With GLLB-SC, we obtain for Na2GeO3 in Cmc21 (+3% biaxial strain in the (001) plane, other dimensions held) (remark: doubtful) a harmonic mean of the directional hole effective masses of 4.229 m₀. With MS2, we obtain for NiAs-type MgTe in P63/mmc a Hill shear modulus of 23.12 GPa, a Young's modulus (Voigt–Reuss–Hill average) of 60.37 GPa and an energy difference ΔE with respect to the wurtzite phase of 39.55 meV/atom. Calculations on orthorhombic zinc metastannate (ZnSnO3) in No. 62 with SevenNet-l3i5 (machine-learned potential) yield an E − E(C2/m) of 24.84 meV/atom. With PBE+D3(BJ), we obtain for trigonal WTiS3Te in No. 156 a formation energy of -0.91 eV/atom. With r²SCAN, we obtain for tetragonal Nb2MoRu9 in No. 123 (pressure: 4 GPa) a volume change of -1.300 %. With PET-OMAD-S (machine-learned potential), we obtain for Ta5P6 in P63/mcm a formation energy of -0.63 eV/atom. With PBE+D3(BJ), we obtain for orthorhombic Si2GeO6 in No. 21 (+2% (001) biaxial strain, out-of-plane dimension fixed) an electron band mass of 1.76 m₀. Calculations on trigonal NbMoN2 in No. 156 with r²SCAN yield an a of 2.892 Å, a length of lattice vector c of 11.51 Å, a D_calc of 8.637 g/cm^3, an average nearest-neighbor distance ⟨dNN⟩ of 2.179 Å, a d_min(Nb–first shell) of 2.191 Å and a longest Nb–X distance (X = first-shell neighbor) of 2.278 Å. Calculations on monoclinic HfNbO4 in No. 7 with MACE-MPA-0 (machine-learned potential) yield a volume per atom of 11.0 A^3/atom. With GGA-PBE, we obtain for rhombohedral AgCuAl2 in No. 160 (-2% (11-20) biaxial strain) an a of 2.861 Å, a length of lattice vector c of 25.42 Å, a D_calc of 6.097 g/cm^3, an average nearest-neighbor distance ⟨dNN⟩ of 2.614 Å, a d_min(Cu–first shell) of 2.509 Å and a longest Cu–X distance (X = first-shell neighbor) of 2.958 Å. With GGA-PBEsol, we obtain for tetragonal Pt6CoSi in No. 123 (pressure: 1.5 GPa) a magnetic moment of 0.42 Bohr magnetons per atom. With GGA-PBE, we obtain for rhombohedral Zr3SiO8 in No. 166 a calculated bandgap energy of 2.65 eV. With GGA-PBE, we obtain for orthorhombic TlGaSeTe in No. 38 a volume per atom of 30.1 A^3/atom. With MACE-MPA-0 (machine-learned potential), we obtain for trigonal Sc2GaN3 in No. 164 a lowest zone-center optical phonon frequency (negative if imaginary) of 104.0 cm^-1. Calculations on rhombohedral Pb5SSe2Te2 in No. 160 (+2.4% (0001) biaxial strain) with GFN1-xTB (tight binding) yield a volume per atom of 27.2 A^3/atom. Calculations on tetragonal NdFeSi in No. 129 with GGA-PBE yield a DOS within ~0.2 eV of EF of 1.689 states/eV per atom, a spin polarization P close to the Fermi level of 51.26 % and a maximum atom-resolved spin moment of 3.073 μB. Calculations on tetragonal ordered GeSe0.5Te0.5 in No. 123 with r²SCAN (remark: without LO-TO splitting) yield a maximum zone-center phonon frequency (no LO-TO splitting) of 90 cm^-1. Calculations on orthorhombic Ti2NbCN2 in No. 44 with PET-MAD-S 1.6 (machine-learned potential) yield a lowest zone-center optical phonon frequency (negative if imaginary) of 165.0 cm^-1. With r2SCAN+rVV10, we obtain for Ga5AlSb6 in P3m1 (at 3 GPa) a harmonic mean of the directional hole effective masses of 0.104 m₀. As measured, unstrained AlSb (F-43m) has a smallest direct gap of 2.22 eV. Calculations on AlSb in F-43m (on the lattice of GaSb) with WC yield a calculated smallest direct gap of 1.245 eV. With HSE06, we obtain for orthorhombic HfTiV2O8 in No. 44 (+1.6% (001) biaxial strain) a magnetic moment of 0.17 Bohr magnetons per atom. Calculations on tetragonal ditantalum silicide (Ta2Si) in No. 140 (+2% (100) biaxial strain) with LDA (remark: without LO-TO splitting) yield a maximum zone-center phonon frequency (no LO-TO splitting) of 416 cm^-1. Calculations on rhombohedral RuNiCu2 in No. 160 with MACE-MPA-0 (machine-learned potential) yield a volume per atom of 12.4 A^3/atom. With GGA-PBE, we obtain for rhombohedral Mo4Te3 in No. 166 a DOS within ~0.2 eV of EF of 0.760 states/eV per atom. Calculations on monoclinic ordered W0.5Mo0.5Si2 in No. 3 with WC yield a calculated bandgap energy of 0.00 eV. Calculations on cubic SrHfO3 in Pm-3m with GGA-PBEsol (remark: doubtful) yield a harmonic mean of the directional hole effective masses of 1.244 m₀. With LAK, we obtain for rhombohedral Li2TaNbO6 in No. 146 (+0.8% (0001) biaxial strain) (remark: doubtful) an electron band mass of 1.77 m₀. Calculations on tetragonal Li5AgO2S in No. 123 (-0.75% axial strain in the [100] direction) with optB88-vdW (remark: doubtful) yield a harmonic mean of the directional hole effective masses of 1.213 m₀. With MS2, we obtain for wurtzite Si0.5Ge0.5 a volume per atom of 21.4 A^3/atom. With GGA-PBE, we obtain for Cu2O in Pn-3m a lowest zone-center optical phonon frequency (negative if imaginary) of 68.84 cm^-1. Calculations on tellurium-I with PET-MAD-S 1.6+D3(BJ) (machine-learned potential) yield a lowest zone-center optical phonon frequency (negative if imaginary) of 86.98 cm^-1. With GGA-PBE, we obtain for CsO in Immm (at 2 GPa) a lowest zone-center optical phonon frequency (negative if imaginary) of 70.92 cm^-1.